PtMoSe₄ (space group P6̄m2) by rVV10 → formation energy per atom -0.21 eV per atom
Al₅GaIn₂N₈ (space group P3m1), (0001) biaxial strain, ε = -1.6% by HSE06@PBE → calculated electronic band gap 1.91 eV
SiO₂ (space group Fd3̄m), P = 1.5 GPa by HSE06@PBE → calculated Eg (direct) 7.178 eV [experiment: SiO2 (P42/mnm) at ambient pressure: optical gap 8.75 eV (single crystal, 290 K, optical absorption threshold)]
Ru3Co2Al5 (space group P2/m), +0.5% uniaxial strain along [100] by revPBE → density of electronic states g(E) within roughly 0.2 eV on either side of the Fermi level 0.648 states/eV per atom
NiSrAs (space group P2₁3) by DFT (PBE) → volume 21.9 Å³ per atom
Ti₃SrBa₂O₉ (space group Cmm2) by MACE-MPA-0 (machine-learned potential) → formation energy per atom -3.25 eV per atom
SrBa₃H₆N₂Se₁₂ (space group P6̄), P = 4 GPa by r2SCAN meta-GGA → volume change -11.07 %
Be (space group P6₃/mmc) by DFT (PBEsol) → cell length a 2.257 Å, c lattice constant 3.562 Å, density 1.905 g/cc, ⟨dNN⟩ 2.207 Å, shortest bond length from Be to its first coordination sphere 2.207 Å, largest Be–ligand distance in the first coordination shell 2.257 Å [experiment: a = 2.286, c = 3.585 Å (A3 (hexagonal close-packed), 298 K), density 1847.7 kg/m³ (293 K)]
Hf₄Co₄Ge₇ (space group I4/mmm), (001) biaxial strain, ε = -1% by DFT (PBE) → cell length a 13.07 Å, c lattice constant 5.237 Å, density 10.83 g/cc, ⟨dNN⟩ 2.519 Å, shortest bond length from Ge to its first coordination sphere 2.417 Å, largest Ge–ligand distance in the first coordination shell 3.144 Å
AuAlTe2 (space group R3m) by DFT (PBE) → density of electronic states g(E) within roughly 0.2 eV on either side of the Fermi level 0.205 states/eV per atom, ⟨vF⟩ 3.318 10⁵ m/s
2H-CuInO2 (space group P63/mmc), -3% biaxial strain in the (0001) plane by DFT (PBEsol) → lowest zone-centre optic mode frequency (negative when imaginary) 36.84 cm-1
Si6C4SnGe (space group P1), +1% biaxial strain in the (001) plane by PET-OMat-S (machine-learned potential) → volume 14.1 Å³ per atom